YCrO3 (R-3c), -0.5% biaxial strain in the (0001) plane / LDA / computed minimum direct band gap: 1.278 eV
AuCuNi₂Sn₂ (P3̄m1) / PET-OMat-S (machine-learned potential) / single-crystal elastic constant C44: 18.32 GPa / Voigt-Reuss-Hill Poisson ratio ν_VRH: 0.432 / longitudinal sound velocity v_l (polycrystalline): 3.612 km s⁻¹ / shear sound speed (polycrystalline): 1.246 km s⁻¹ / Θ_D (elastic): 168.6 K
CZr (P6₃mc) / WC (remark: doubtful) / electronic density of states near the Fermi level (within about 0.2 eV): 0.071 states/eV per atom
KGeI3 (Pm-3m) / PBEsol / V/N: 38.8 Å^3/atom
ordered AlSe₀.₅S₀.₅ (P6̄m2) / MACE-MPA-0+D3(BJ) (machine-learned potential) / single-crystal elastic constant C44: 14.17 GPa
Pb4Sn3Te7 (C2/m) / PBE / ΔH_f: -0.36 eV/atom
Cs₂F₆NaY (Fm3̄m) / LDA (remark: without LO-TO splitting) / highest-frequency Γ mode without LO–TO splitting: 494 cm-1; vs experimental value: highest zone-centre phonon = 468 cm⁻¹
In₂N₄ScY (P4/mmm) / PET-OMAD-S (machine-learned potential) / K_0: 168 GPa
CuTe₂Y (P3m1), +2.4% biaxial strain in the (10-10) plane, other dimensions held / PET-MAD-S 1.6+D3(BJ) (machine-learned potential) (remark: without LO-TO splitting) / highest-frequency Γ mode without LO–TO splitting: 183 cm-1
chalcopyrite CuGaSe₂, -1.5% biaxial strain in the (001) plane / PET-OMAD-S+D3(BJ) (machine-learned potential) / V/N: 20.6 Å^3/atom; vs experimental value: unstrained CuGaSe2 (I-42d): volume = 21.76 Å³/atom (293 K, diffraction)
CuBiBr2I2 (P2/m), at 4.5 GPa / PBE+D3(BJ) (remark: doubtful) / hole effective mass (harmonic mean over directions): 0.771 m0
Ni₅Pd₂ (C2/m), no spin / r²SCAN (remark: doubtful: it includes the strain energy of another functional's geometry) / energy with respect to the ferromagnetically initialized state: 148.7 meV per Ni atom
HfO₈Ti₂V (Cmmm) / LDA / magnetization M: 0.08 μB/atom
ordered Sn₀.₅Ge₀.₅ (C2/m), +0.75% biaxial strain in the (001) plane / PBEsol / lowest optical-branch frequency at the BZ center (negative for an imaginary mode): 44.31 cm-1
BiCo₄Ga (P6̄m2) / PBE / magnetization M: 0.59 μB/atom
Fe₂MnPd₄Pt₅ (Pmm2), +2% uniaxial strain along [010], other dimensions held / PBEsol / computed VBM–CBM gap: 0.00 eV
GeSi3C3Sn (P3m1) / PET-OMat-S (machine-learned potential) / single-crystal elastic constant C44: 76.75 GPa
Cu₂HgNi (P4/mmm) / PET-OMat-S (machine-learned potential) / ΔH_f: 0.13 eV/atom
Ag₂Hg (P6/mmm), on the lattice of Ag2Bi / PBE (remark: doubtful) / mean carrier speed at the Fermi energy: 10.26 10⁵ m/s
Al₆Mn (Cmcm), +2.25% biaxial strain in the (001) plane / PBEsol / computed VBM–CBM gap: 0.00 eV; vs experimental value: unstrained Al6Mn (Cmcm): band gap = 0 eV (metallic, no gap)
In2GaAlS6 (P-6m2), at 1 GPa / PBE0@PBE / computed VBM–CBM gap: 2.09 eV
rock-salt SnTe (Fm3̄m), +3% biaxial strain in the (001) plane, other dimensions held / PBE (remark: doubtful: the gap is so narrow that the bands may be crossed or inverted) / computed VBM–CBM gap: 0.13 eV; vs experimental value: unstrained SnTe (Fm-3m): band gap = 0.18 eV
LiSbOSe (R3m) / SevenNet-l3i5 (machine-learned potential) / lowest optical-branch frequency at the BZ center (negative for an imaginary mode): -199.8 cm-1
rutile HfO₂ (P4₂/mnm) / r²SCAN / V/N: 12.4 Å^3/atom; vs experimental value: HfO2 (P21/c): volume = 11.53 Å³/atom (diffraction)
Ga₂IrPtSc₄ (R3̄m), +1.6% biaxial strain in the (0001) plane, other dimensions held / PET-OMat-S (machine-learned potential) / strain energy per atom: 7.147 meV/atom / average in-plane normal stress (+ tensile, − compressive): 3.769 GPa
zinc-blende SiGe (F-43m) / GW (G₀W₀@PBEsol) / computed VBM–CBM gap: 0.97 eV; vs experimental value: Si0.5Ge0.5 (alloy, amorphous): optical gap = 1.45 eV (film, hydrogenated a-Si,Ge:H, about 50 at.% Ge, glow discharge, Tauc plot)
AuSbPBr (P3m1), at 2 GPa / PBE+D3(BJ) (remark: doubtful) / distance from gold to the closest atom in its first coordination shell: 2.205 Å
A-type La₂O₃, +3% biaxial strain in the (0001) plane, other dimensions held / PBEsol / average nearest-neighbor distance: 2.477 Å / distance from oxygen to the closest atom in its first coordination shell: 2.406 Å / distance from O to its farthest first-shell neighbor: 2.763 Å
B1 AlN, -1% uniaxial strain along [111] / PBE+D3 / V/N: 8.2 Å^3/atom; vs experimental value: unstrained AlN (P63mc): volume = 10.43 Å³/atom (diffraction)
ZrTi5N6 (C2/m) / PBEsol / distance from nitrogen to the closest atom in its first coordination shell: 2.066 Å / distance from N to its farthest first-shell neighbor: 2.194 Å
O₆PbSrTiZr (P4mm) / GW (G₀W₀@PBE) / computed VBM–CBM gap: 3.45 eV
Cl₃Y₂ (C2/m), +3.6% biaxial strain in the (001) plane, other dimensions held / AM05 / m_e*: 2.32 m0